| formula | space group | functional | remark | highest Γ-point phonon frequency [cm-1] | lab value |
|---|---|---|---|---|---|
| rock-salt RbI | Fm-3m | RPBE | without LO-TO splitting | 52 | RbI (Fm-3m): highest zone-centre phonon = 76 cm⁻¹ (film, far-infrared transmission) |
| rock-salt NaCl | Fm-3m | revPBE | without LO-TO splitting | 131 | NaCl (Fm-3m): highest zone-centre phonon = 164 cm⁻¹ (film, far-infrared transmission) |
| RbClO3 | R3m | r²SCAN | without LO-TO splitting | 945 | - |
| CsCl-type TlI | Pm-3m | OFR2 | without LO-TO splitting | 30 | zone-centre TO phonon = 52 cm⁻¹ (CsCl type) |
| spinel CdCr2O4 | Fd-3m | AM05 | without LO-TO splitting | 656 | highest zone-centre phonon = 647 cm⁻¹ (cubic spinel, single crystal, 290 K, Raman scattering) |
| orthorhombic Cs2SO4 | - | vdW-DF3-opt2 | without LO-TO splitting | 1086 | - |
| scheelite-type MoPbO4 | - | revTPSS | without LO-TO splitting | 857 | highest zone-centre phonon = 876 cm⁻¹ (tetragonal wulfenite, powder, Raman spectroscopy) |
| delafossite CuLaO2 | R-3m, no. 166 | r²SCAN, harmonic | without LO-TO splitting | 651 | highest zone-centre phonon = 652 cm⁻¹ (3-layer polytype, powder, Raman) |
| zincochromite (Cr2ZnO4) | - | r²SCAN | without LO-TO splitting | 687 | highest zone-centre phonon = 688 cm⁻¹ (cubic spinel, single crystal, 300 K, Raman scattering) |
| zircon-type VLuO4 | - | SCAN | without LO-TO splitting | 929 | highest zone-centre phonon = 899 cm⁻¹ (Raman) |
| NaCl-type LaS | - | PET-MAD, harmonic, on a structure that the potential relaxed and DFT didn't | without LO-TO splitting | 236 | - |
| alpha-IrLi2O3 | - | vdW-DF3-opt2 | without LO-TO splitting | 598 | highest zone-centre phonon = 640 cm⁻¹ (powder, micro-Raman) |
| xenotime YPO4 | I41/amd, no. 141 | r²SCAN0 | without LO-TO splitting | 1099 | highest zone-centre phonon = 1058 cm⁻¹ (Raman) |
| zinc blende HgSe | - | rev-vdW-DF2 | without LO-TO splitting | 117 | highest zone-centre phonon = 132 cm⁻¹ (far-infrared reflectivity) |
| stibnite Sb2S3 | Pnma, no. 62 | optB88-vdW | without LO-TO splitting | 319 | - |
| scheelite WSrO4 | - | r²SCAN0 | without LO-TO splitting | 975 | highest zone-centre phonon = 921 cm⁻¹ (room-temperature Raman scattering) |
| rock salt AgF | Fm-3m, no. 225 | DFT-LDA | without LO-TO splitting | 211 | zone-centre TO phonon = 5.1 THz (NaCl structure) |
| Ruddlesden-Popper Sr2TiO4 | I4/mmm | optB88-vdW | without LO-TO splitting | 548 | highest zone-centre phonon = 578 cm⁻¹ (powder, Raman) |
| rutile ZnF2 | P42/mnm, no. 136 | HSE | without LO-TO splitting | 511 | highest zone-centre phonon = 522 cm⁻¹ (rutile, B2g Raman) |
| ZrS3 | P21/m | PET-OMAD, harmonic, on a structure that the potential relaxed and DFT didn't | without LO-TO splitting | 518 | highest zone-centre phonon = 527 cm⁻¹ (298 K, Ag mode, Raman) |
| GaSb | - | r²SCAN+D4 | without LO-TO splitting | 227 | highest zone-centre phonon = 226 cm⁻¹ (by Raman scattering, on a bulk sample) |
| anatase (TiO2) | - | r²SCAN+rVV10 | without LO-TO splitting | 636 | highest zone-centre phonon = 639 cm⁻¹ (anatase, powder, Raman) |
| Td-WTe2 | - | LAK | without LO-TO splitting | 235 | - |
| monoclinic Pb2KCl5 | P21/c, no. 14 | vdW-DF3-opt2 | it relaxed far from the starting structure; without LO-TO splitting | 214 | - |
| CdTe | - | OFR2 | without LO-TO splitting | 140 | highest zone-centre phonon = 141 cm⁻¹ (Raman scattering) |
| xenotime-type ScPO4 | - | GGA-PBE | without LO-TO splitting | 1033 | - |
| ceria (CeO2) | Fm-3m | B3LYP | without LO-TO splitting | 437 | highest zone-centre phonon = 464 cm⁻¹ (cubic fluorite, ceramic, 300 K, Raman scattering) |
| chalcopyrite GaAgTe2 | - | r²SCAN+rVV10 | without LO-TO splitting | 205 | - |
| Ti2LiO4 spinel | - | PBE+D3 | without LO-TO splitting | 629 | Ti2LiO4 (Fd-3m): highest zone-centre phonon = 625 cm⁻¹ (at 294 K, by Raman scattering, on a single-crystalline film) |
| 1T-VSe2 | - | SCAN | without LO-TO splitting | 314 | - |
| c-BN | - | r²SCAN+rVV10 | without LO-TO splitting | 1047 | highest zone-centre phonon = 1055 cm⁻¹ (zinc blende, UV Raman) |
| zinc-blende InSb | F-43m | RPBE | without LO-TO splitting | 158 | highest zone-centre phonon = 179.5 cm⁻¹ (300 K, THz-TDS and far-FTIR reflectivity) |